Computed values

When HfPb2Si3N8 (Pm) is calculated with r²SCANh, the theoretical bandgap energy is 1.4 eV.

We ran PBEsol on Ta2WCo9 intermetallic (R3m) and found that its mean atomic volume is 11 Å³ per atom.

We ran PBEsol on a neutral Si-on-Hf antisite (site 1 of 2) in Hf2ZrSi3N8 (P1) (28-site supercell) and found that its average outward relaxation of the first-neighbor shell around the defect is -0.223 Å and its largest host-atom relaxation distance is 0.367 Å.

When a sheet of β-gallium selenide (P6_3/mmc) (2-layer) is calculated with LDA, the ionization potential (IP) is 5.7 eV. Experiment gives GaSe (P-6m2) an ionisation energy of 5.4 eV (ultraviolet photoemission in ultrahigh vacuum).

We ran PBE on Ba2ScTaO6 (barium scandium tantalum oxide) (P4/mmm) and found that its cell parameter a is 4.139 Å and its c-axis length is 8.423 Å.

When a sheet of 1T-NbSe2 (P-3m1) (1 layer) is calculated with PBE+D3(BJ), the E_f is -0.7 eV per atom.

We ran LDA on ScZnInO4 (R3m) (remark: doubtful: it includes the strain energy of another functional's geometry) and found that its E_f is -2.5 eV per atom.

We ran MACE-MPA-0 (machine-learned potential) on a neutral missing Ni atom (site 2 of 3) in PtNiSi2 (platinum nickel silicide) (Pm) (relative to the pure elements, supercell of 24 atoms) and found that its E_f is 1.5 eV.

We ran PBE on MnFePd6 intermetallic (Fm-3m) and found that its cell parameter a is 7.808 Å.

When a Ti substitutional on Sc in LiScCoH5 (lithium scandium cobalt hydride) (P4/nmm) (substitution level 1/4) is calculated with r2SCAN, the maximum local spin moment is 0.199 Bohr magnetons.

When a Zn substitutional on Ga in InGaAsSb (R3m) ((0001) biaxial strain ε_∥ = +1.5% (ordered-cell indexing), 25% Zn) is calculated with LDA, the cell parameter a is 4.332 Å, the c-axis length is 20.97 Å, the mean distance between the dopant and its 4 nearest neighbours is 2.557 Å and the change in average atomic volume is 0.035 %.

We ran SCAN on Co6Ni2Si3Ge (Pm) and found that its net magnetization is 0.4 μB per atom.

We ran PBE+D3(BJ) on beta-lead(II) oxide and found that its mean atomic volume is 19 Å³ per atom. Experimentally, it has a volume of 19.22 Å³/atom (diffraction).

When the (10-10) surface of AuCu3Sn4 (P-3m1) (7.2 Å film) is calculated with PBE, the work function is 4.2 eV.

We ran PBE on a Ga substitutional on Mg (site 5 of 5) in CaMg5Te6 (calcium magnesium telluride) (Cm) (10% Ga doping) (remark: doubtful) and found that its M_tot per cell is 0.196 Bohr magnetons and its maximum local spin moment is 0.038 Bohr magnetons.

We ran PBEsol on the fluorite-type cobalt disilicide (110) surface (7.5 Å slab) and found that its work function is 5.0 eV. As measured, CoSi2 (Fm-3m) has a work function of 4.4 eV.

When the Ti2CN (110) surface (P4/mmm) (4.2 Å slab) is calculated with PBEsol, the mean NN distance is 2.061 Å, the extent of the slab's atomic coordinates along the surface normal is 2.212 Å and the shortest interatomic distance d_min is 2.027 Å.

When BaSrZr2O6 (barium strontium zirconium oxide) (P4/mmm) is calculated with r2SCAN (remark: doubtful: it includes the strain energy of another functional's geometry), the E_f is -3.6 eV per atom.

We ran LDA on Cl substituting for Se (next to 1 Mg and 3 Zn) in MgZn2SeTe2 (Cm) (25% Cl) and found that its theoretical electronic gap between occupied and empty levels is 0.000 eV.

When the (11-20) surface of Na2Li2TeSe (R3m) (11.8 Å film) is calculated with r²SCAN+D3(BJ) (remark: doubtful: it includes the strain energy of another functional's geometry), the γ_surf is 0.4 J m-2.

When Na2PS3 (C2/m) is calculated with r2SCAN, the theoretical largest energy gap near the Fermi level is 3.196 eV and the theoretical electronic gap between occupied and empty levels is 3.196 eV.

We ran PBEsol on Ga substituting for Si (next to 1 Ge, 4 Si, 3 V and 2 W) in VW3Ge2Si6 (C2/m) (1 in 18) and found that its cell parameter a is 7.928 Å, its b lattice parameter is 4.548 Å, its c-axis length is 9.079 Å, its mean distance between the dopant and its 10 nearest neighbours is 2.651 Å and its change in average atomic volume is 0.544 %.

When a C substitutional on As (next to 2 Ga and 2 In) in InGa3As3Sb (Cm) (8.33% C doping) is calculated with r2SCAN, the theoretical electronic gap between occupied and empty levels is 0.000 eV.

We ran PBE on Na2BiSbSe4 (Imma) and found that its ΔH_mix relative to NaBiSe2 (Fd-3m) and NaSbSe2 (Fd-3m) is 1.138 meV/atom and its hole effective mass m_h* harmonically averaged over directions is 0.918 m0.